Simulation summary

Compound & Symmetry & System & expt. & Theory & Remark & Result \\
\hline
BaTiP$_2$O$_8$ & P$\bar{3}$, No. 147 & - & - & GGA-PBEsol & - & absorption edge at α = 10 μm⁻¹ 3.180 eV; R(589 nm) 13.00 %; refractive index n (λ = 589 nm) 2.128; extinction coefficient at 589 nm 0.000; refractive index n (λ = 193 nm) 1.623; extinction coefficient at 193 nm 0.414 \\
Mo$_2$Ru$_3$Si$_3$Ge$_2$ & P2/m, No. 10 & neutral Ge monovacancy, periodic cell with 30 atoms & - & r²SCAN+rVV10 & - & N(E) within ~0.4 eV of E$_F$ 0.485 states/eV per atom \\
Ni$_4$ZnAl & C2/m, No. 12 & (100) slab, 15.3 Å thick film & - & r²SCAN & - & N(E) within ~0.2 eV of E$_F$ 0.867 states/eV per atom \\
Ba$_2$BiNbO$_6$ & C2/c, No. 15 & Ca-on-Ba substitution (site 2 of 2), site fraction 1/8 & - & r²SCAN & doubtful: it includes the strain energy of another functional's geometry & substitution energy 0.32 eV \\
Sc$_4$O & Cmce, No. 64 & (110) slab, 5.6 Å thick film & - & GGA-PBEsol & - & surface energy 1.59 J/m² \\
Co$_3$Pt$_4$Ni$_2$ & C2/m, No. 12 & - & - & HISS & - & computed band gap 0.00 eV \\
TaPd$_2$Zn & P4/mmm, No. 123 & - & - & mBEEF & doubtful: it includes the strain energy of another functional's geometry & formation enthalpy -0.48 eV per atom \\
Sr$_2$ScSbO$_6$ & C2/m, No. 12 & neutral O monovacancy (4-fold site), periodic cell with 30 atoms & - & r²SCAN & - & mean outward relaxation of the nearest neighbours around the defect -0.049 Å; maximum change in position of a host atom 0.390 Å \\
In$_3$PAs$_2$ & Pm, No. 6 & Fe-on-In substitution (site 3 of 6), 16.7% Fe doping & - & PBEsol+SOC & doubtful: the moment doesn't fit the electron count, so bands are partly filled on this k-mesh & net spin magnetic moment per cell 3.884 μ_B; largest local magnetic moment (spin contribution) 3.080 μ_B; max. abs. orbital moment on a single atom 0.109 μ_B \\
Li$_2$BaSiSSe$_3$ & Cm, No. 8 & Cl-on-Se substitution (site 1 of 2), site fraction 1/12 & - & WC & doubtful: it includes the strain energy of another functional's geometry & substitution energy 0.48 eV \\
Ta$_3$W$_2$ & I4/mmm, No. 139 & neutral H in an interstitial position, 25-atom supercell, W-rich conditions & - & OFR2 & doubtful: it includes the strain energy of another functional's geometry & energy of formation -0.39 eV \\
V$_2$MoPd & P4/mmm, No. 123 & - & - & vdW-DF3-opt2 & doubtful: it includes the strain energy of another functional's geometry & formation enthalpy -0.12 eV per atom \\
ordered CuZn$_{0.5}$Cd$_{0.5}$GaS$_3$ & P1, No. 1 & - & - & r²SCAN+D4 & - & atomic volume 19.5 A^3/atom \\
Cr$_3$WMo$_2$C$_6$ & P3m1, No. 156 & - & - & r²SCAN & - & N(E) within ~0.4 eV of E$_F$ 0.286 states/eV per atom \\
fluorite-type PtAl$_2$ & Fm$\bar{3}$m, No. 225 & - & volume = 17.20 Å³/atom (diffraction) & MEAM (force field) & - & atomic volume 17.6 A^3/atom \\
Ba$_2$MgO$_3$ & C2/c, No. 15 & - & - & r²SCAN & - & atomic volume 17.7 A^3/atom \\